intermetallic Pd₂PtAl (P4/mmm, #123)
functional: GGA-PBEsol
orientation-averaged ρλ product: 8.419 10⁻¹⁶ Ω m²
in-plane ρλ product: 7.752 10⁻¹⁶ Ω m²
c-axis resistivity–mean free path product: 10.17 10⁻¹⁶ Ω m²
Poisson's ratio (Hill): 0.356
isotropic aggregate VP: 4.844 km/s
transverse sound velocity vt of the polycrystalline aggregate: 2.291 km/s

lanthanum platinum arsenide (LaPtAs) (P6̄m2, #187)
functional: vdW-DF2
orientation-averaged ρλ product: 48.25 10⁻¹⁶ Ω m²
in-plane ρλ product: 49.45 10⁻¹⁶ Ω m²
c-axis resistivity–mean free path product: 46.03 10⁻¹⁶ Ω m²
Poisson's ratio (Hill): 0.363
isotropic aggregate VP: 3.553 km/s
transverse sound velocity vt of the polycrystalline aggregate: 1.647 km/s

intermetallic HfRh₂Cu (P4/mmm, #123)
functional: GGA-PBEsol
orientation-averaged ρλ product: 10.62 10⁻¹⁶ Ω m²
in-plane ρλ product: 8.742 10⁻¹⁶ Ω m²
c-axis resistivity–mean free path product: 18.59 10⁻¹⁶ Ω m²
Poisson's ratio (Hill): 0.308
isotropic aggregate VP: 5.137 km/s
transverse sound velocity vt of the polycrystalline aggregate: 2.708 km/s

intermetallic CaCu₃ (R3̄m, #166)
functional: GGA-PBEsol
orientation-averaged ρλ product: 10.75 10⁻¹⁶ Ω m²
in-plane ρλ product: 8.834 10⁻¹⁶ Ω m²
c-axis resistivity–mean free path product: 18.96 10⁻¹⁶ Ω m²
Poisson's ratio (Hill): 0.302
isotropic aggregate VP: 4.382 km/s
transverse sound velocity vt of the polycrystalline aggregate: 2.334 km/s

V₂AlC (vanadium aluminum carbide) (R3m, #160)
functional: GGA-PBEsol
orientation-averaged ρλ product: 11.87 10⁻¹⁶ Ω m²
in-plane ρλ product: 8.946 10⁻¹⁶ Ω m²
c-axis resistivity–mean free path product: 34.28 10⁻¹⁶ Ω m²
Poisson's ratio (Hill): 0.197
isotropic aggregate VP: 8.581 km/s
transverse sound velocity vt of the polycrystalline aggregate: 5.274 km/s
lab value: V2AlC (211 MAX phase, P63/mmc): Poisson's ratio = 0.2; V2AlC (P63/mmc): longitudinal speed of sound = 7.989 km/s (polycrystal, ultrasonic speeds of sound), transverse speed of sound = 4.91 km/s (by ultrasonic pulse echo, on a polycrystal)

intermetallic Ba₂IrCu (R3m, #160)
functional: GGA-PBEsol
orientation-averaged ρλ product: 49.80 10⁻¹⁶ Ω m²
in-plane ρλ product: 72.86 10⁻¹⁶ Ω m²
c-axis resistivity–mean free path product: 30.50 10⁻¹⁶ Ω m²
Poisson's ratio (Hill): 0.342

yttrium tantalum nitride (YTaN₂) (R3̄m, #166)
functional: GGA-PBEsol
orientation-averaged ρλ product: 9.983 10⁻¹⁶ Ω m²
in-plane ρλ product: 8.814 10⁻¹⁶ Ω m²
c-axis resistivity–mean free path product: 13.59 10⁻¹⁶ Ω m²
Poisson's ratio (Hill): 0.254
isotropic aggregate VP: 6.647 km/s
transverse sound velocity vt of the polycrystalline aggregate: 3.815 km/s

intermetallic Ca₂AgY (P4mm, #99)
functional: GGA-PBEsol
orientation-averaged ρλ product: 21.77 10⁻¹⁶ Ω m²
in-plane ρλ product: 25.19 10⁻¹⁶ Ω m²
Poisson's ratio (Hill): 0.262
isotropic aggregate VP: 3.836 km/s
transverse sound velocity vt of the polycrystalline aggregate: 2.178 km/s
Debye characteristic temperature from elastic data: 230.1 K

intermetallic LaPdAuAg (R3m, #160)
functional: GGA-PBEsol
orientation-averaged ρλ product: 16.34 10⁻¹⁶ Ω m²
in-plane ρλ product: 13.35 10⁻¹⁶ Ω m²
c-axis resistivity–mean free path product: 29.60 10⁻¹⁶ Ω m²
Poisson's ratio (Hill): 0.373
isotropic aggregate VP: 3.359 km/s
transverse sound velocity vt of the polycrystalline aggregate: 1.512 km/s

Mo2PtRh (I4/mmm)
functional: GGA-PBEsol
orientation-averaged ρλ product: 7.301 10⁻¹⁶ Ω m²
in-plane ρλ product: 6.618 10⁻¹⁶ Ω m²
c-axis resistivity–mean free path product: 9.199 10⁻¹⁶ Ω m²
Poisson's ratio (Hill): 0.265
isotropic aggregate VP: 6.143 km/s
transverse sound velocity vt of the polycrystalline aggregate: 3.474 km/s

intermetallic NbRhNi₂ (P4/mmm, #123)
functional: GGA-PBEsol
orientation-averaged ρλ product: 33.30 10⁻¹⁶ Ω m²
in-plane ρλ product: 31.70 10⁻¹⁶ Ω m²
c-axis resistivity–mean free path product: 37.05 10⁻¹⁶ Ω m²
Poisson's ratio (Hill): 0.290
isotropic aggregate VP: 6.337 km/s
transverse sound velocity vt of the polycrystalline aggregate: 3.447 km/s

intermetallic Pt₂CuAu (I4/mmm, #139)
functional: GGA-PBEsol
orientation-averaged ρλ product: 8.191 10⁻¹⁶ Ω m²
in-plane ρλ product: 7.860 10⁻¹⁶ Ω m²
c-axis resistivity–mean free path product: 8.945 10⁻¹⁶ Ω m²
Poisson's ratio (Hill): 0.405